SnCd₄Se₅ (I4̄) by HSE06 (remark: without LO-TO splitting) → maximum zone-center phonon frequency (no LO-TO splitting) 178 cm⁻¹
Ba₂MgInZn₂Ga₄ (C222), -1.5% (001) biaxial strain, out-of-plane dimension fixed by CHGNet 0.3.0 (machine-learned potential) (remark: without LO-TO splitting) → maximum zone-center phonon frequency (no LO-TO splitting) 192 cm⁻¹
CsCdP (P6̄m2) by PBEsol (remark: without LO-TO splitting) → maximum zone-center phonon frequency (no LO-TO splitting) 270 cm⁻¹
ScZrN₂ (P4/mmm), uniaxially strained by -0.5% along [110] by r²SCAN (remark: without LO-TO splitting) → maximum zone-center phonon frequency (no LO-TO splitting) 514 cm⁻¹
Ca₂LaO₂ (R3̄m) by rVV10 (remark: without LO-TO splitting) → maximum zone-center phonon frequency (no LO-TO splitting) 317 cm⁻¹
InGa5Te3Se3 (Cm), +2% uniaxial strain along [010] by r2SCAN+D3(BJ) (remark: without LO-TO splitting) → maximum zone-center phonon frequency (no LO-TO splitting) 291 cm⁻¹
ZrSn₂Se₆ (R3̄) by r2SCAN+D3(BJ) (remark: without LO-TO splitting) → maximum zone-center phonon frequency (no LO-TO splitting) 249 cm⁻¹
Zr₅Mo (C2/m), biaxially strained by -1.2% in the (001) plane by PBEsol (remark: without LO-TO splitting) → maximum zone-center phonon frequency (no LO-TO splitting) 200 cm⁻¹
Cd₃ZnO₄ (Pm) by PBEsol (remark: without LO-TO splitting) → maximum zone-center phonon frequency (no LO-TO splitting) 497 cm⁻¹
spinel ZnGa₂O₄ (Fd3̄m), uniaxially strained by +3% along [110] by SevenNet-0+D3(BJ) (machine-learned potential) (remark: without LO-TO splitting) → maximum zone-center phonon frequency (no LO-TO splitting) 663 cm⁻¹; vs experiment: unstrained ZnGa2O4 (Fd-3m): highest zone-centre phonon = 706 cm⁻¹ (powder, Raman)
CaZnGa₂Al (I4̄m2), biaxially strained by +1.5% in the (001) plane by HSE06 (remark: without LO-TO splitting) → maximum zone-center phonon frequency (no LO-TO splitting) 266 cm⁻¹
TiPtHg (P4/nmm) by PBEsol (remark: without LO-TO splitting) → maximum zone-center phonon frequency (no LO-TO splitting) 263 cm⁻¹
SrScAgSe₃ (Cmcm) by PBEsol (remark: without LO-TO splitting) → maximum zone-center phonon frequency (no LO-TO splitting) 232 cm⁻¹
K₂TlTaSe₄ (I4̄2m), biaxially strained by -1.2% in the (001) plane by r²SCAN (remark: without LO-TO splitting) → maximum zone-center phonon frequency (no LO-TO splitting) 272 cm⁻¹
Bi₃Sb₂Se (P3̄m1) by LDA (remark: without LO-TO splitting) → maximum zone-center phonon frequency (no LO-TO splitting) 134 cm⁻¹
K₃ClBr₂ (P3̄m1), at p = 0.5 GPa by LDA (remark: without LO-TO splitting) → maximum zone-center phonon frequency (no LO-TO splitting) 184 cm⁻¹
HfTiMnCo (P4mm) by r²SCAN (remark: without LO-TO splitting) → maximum zone-center phonon frequency (no LO-TO splitting) 319 cm⁻¹
La₂Ge₂Se (R3̄m) by HSE06 (remark: without LO-TO splitting) → maximum zone-center phonon frequency (no LO-TO splitting) 179 cm⁻¹
LaSb₂O₄I (P4/mmm) by SevenNet-0 (machine-learned potential) (remark: without LO-TO splitting) → maximum zone-center phonon frequency (no LO-TO splitting) 491 cm⁻¹
Bi₂SSeTe (P2₁/m) by LDA (remark: without LO-TO splitting) → maximum zone-center phonon frequency (no LO-TO splitting) 229 cm⁻¹
La2Mn2O3Te2 (I4/mmm), -2.4% biaxial strain in the (100) plane by Hartree-Fock (remark: without LO-TO splitting) → maximum zone-center phonon frequency (no LO-TO splitting) 482 cm⁻¹
BaTiAs2 (P63/mmc), +1.2% biaxial strain in the (0001) plane by r²SCAN (remark: without LO-TO splitting) → maximum zone-center phonon frequency (no LO-TO splitting) 250 cm⁻¹
BeHgCd₂S₄ (R3m), same cell size and shape as BeHgZn₂S₄ by PBEsol (remark: without LO-TO splitting) → maximum zone-center phonon frequency (no LO-TO splitting) 672 cm⁻¹
KSeO₂F (P2₁/m), uniaxially strained by -0.8% along [100] by HSE06 (remark: without LO-TO splitting) → maximum zone-center phonon frequency (no LO-TO splitting) 937 cm⁻¹
Cu₄P (I4/m), same cell size and shape as Cu₄As by r²SCAN (remark: without LO-TO splitting) → maximum zone-center phonon frequency (no LO-TO splitting) 195 cm⁻¹
Ba₂Ag (I4/mmm) by BLYP (remark: doubtful: it relaxed to a cell whose proportions differ from the given one's by over 8%; without LO-TO splitting) → maximum zone-center phonon frequency (no LO-TO splitting) 95 cm⁻¹
Al2GeSe (I-42d) by PET-OMAD-S (machine-learned potential) (remark: without LO-TO splitting) → maximum zone-center phonon frequency (no LO-TO splitting) 389 cm⁻¹
SnGeSe₄ (C2/m), biaxially strained by +1.5% in the (100) plane by PET-OMAD-S+D3(BJ) (machine-learned potential) (remark: doubtful: it relaxed to a cell whose proportions differ from the given one's by over 8%; without LO-TO splitting) → maximum zone-center phonon frequency (no LO-TO splitting) 242 cm⁻¹
Cu₃In₂Ge (P6/mmm) by MACE-MPA-0 (machine-learned potential) (remark: without LO-TO splitting) → maximum zone-center phonon frequency (no LO-TO splitting) 215 cm⁻¹
SnZr₃CGe₃ (P3m1) by PET-OMAD-S (machine-learned potential) (remark: without LO-TO splitting) → maximum zone-center phonon frequency (no LO-TO splitting) 662 cm⁻¹
Cd₂Zn₄S₅Se (R3m) by PBEsol (remark: without LO-TO splitting) → maximum zone-center phonon frequency (no LO-TO splitting) 339 cm⁻¹
InGa₃AlAs₅ (Imm2) by r²SCAN (remark: without LO-TO splitting) → maximum zone-center phonon frequency (no LO-TO splitting) 377 cm⁻¹